Calculated properties

Q: What does optB88-vdW+U give for VTe$_2$ in P$\bar{6}$m2, no. 187 ((0001) plane strained biaxially by -1%)?
A: The calculated energy band gap is 0.0 eV.

Task: estimate the r2SCAN result for BaMg$_2$Au$_2$ in I4/mmm, no. 139.
Answer: calculated energy band gap 0.0 eV

Q: What does r2SCAN+SOC give for HfTiAg$_2$ in P4mm, no. 99?
A: The calculated energy band gap is 0.0 eV.

Q: What does MS-PBEl give for FeRh$_2$In in Fm$\bar{3}$m, no. 225?
A: The calculated energy band gap is 0.0 eV.

Task: estimate the LDA result for ScPd$_2$InGa$_2$ in P$\bar{3}$m1, no. 164.
Answer: calculated energy band gap 0.0 eV

Task: estimate the WC result for Ba$_2$H$_2$AtCl in P4mm, no. 99.
Answer: calculated energy band gap 3.0 eV

Q: What does AM05 give for LuMoO$_4$Br in P$\bar{1}$, no. 2?
A: The calculated energy band gap is 2.1 eV.

Task: estimate the QSGW result for BeZn$_2$Te$_3$ in P3m1, no. 156 (pressure: 1 GPa).
Answer: calculated energy band gap 3.2 eV

Q: What does HSE06 give for cubic KTaO$_3$ (under uniaxial strain of +1.5% in the [110] direction, other dimensions fixed)?
A: The calculated energy band gap is 3.4 eV.
In experiments on unstrained KTaO3 (Pm-3m), the band gap is 3.5 eV (powder, diffuse reflectance).

Task: estimate the M05 result for Ga3AlN3P in R3m (+1% biaxial strain in the (0001) plane).
Answer: calculated energy band gap 1.8 eV

Task: estimate the LDA result for CaMg$_2$Se$_3$ in Immm, no. 71.
Answer: calculated energy band gap 2.0 eV

Q: What does M06-2X give for AlB2N3 in P3m1 (+1% uniaxial strain along [11-20])?
A: The calculated energy band gap is 7.2 eV.

Q: What does evGW@r2SCAN give for YBiO$_2$I$_2$ in P4mm, no. 99?
A: The calculated energy band gap is 3.5 eV.

Task: estimate the HSE06 result for Mg3CdO4 in Pmmm (on the lattice of Mg3ZnO4).
Answer: calculated energy band gap 3.9 eV

Task: estimate the r2SCAN+rVV10 result for Cd$_2$Ge$_2$AsP$_3$ in C2, no. 5 (ε_[100] = +1%, uniaxial).
Answer: calculated energy band gap 1.0 eV

Task: estimate the TASK result for TiClI3 in P63mc (at 1.5 GPa).
Answer: calculated energy band gap 2.2 eV

Q: What does HSE06 give for FrTl$_2$NbS$_4$ in I$\bar{4}$2m, no. 121 (ε_[110] = -1.6%, uniaxial)?
A: The calculated energy band gap is 3.3 eV.

Task: estimate the WC result for Ti$_3$MgC in Pm$\bar{3}$m, no. 221.
Answer: calculated energy band gap 0.0 eV

Task: estimate the HSE06 result for ZrAuGa in P-6m2.
Answer: calculated energy band gap 0.0 eV

Q: What does HSE06 give for K$_2$Sr$_2$AsP in P$\bar{4}$m2, no. 115?
A: The calculated energy band gap is 1.8 eV.

Q: What does TASK give for Ga$_4$NSbPAs in I$\bar{4}$, no. 82?
A: The calculated energy band gap is 0.8 eV.

Task: estimate the PBEsol result for Zr$_3$Ti$_3$Al$_2$Si in P$\bar{6}$2m, no. 189.
Answer: calculated energy band gap 0.0 eV

Task: estimate the HISS result for CuSiPS in R3m, no. 160.
Answer: calculated energy band gap 1.3 eV

Task: estimate the HSE06 result for Mg2CdZnS4 in P-42m.
Answer: calculated energy band gap 3.5 eV